First-principles data

- Cu2PbTe3 in Imm2: r²SCAN+SOC volume 29.8 Å³ per atom
- hcp Ni in P63/mmc, +4.5% shear strain between [1-100] and [11-20]: r²SCAN+SOC density of states within about 0.2 eV of the Fermi level 1.536 states/eV per atom, largest spin moment on one atom 0.697 μB, largest orbital moment on one atom, in size 0.049 μB [observed: unstrained Ni (Fm-3m): ordered moment = 0.62 μB (for Ni, neutron scattering)]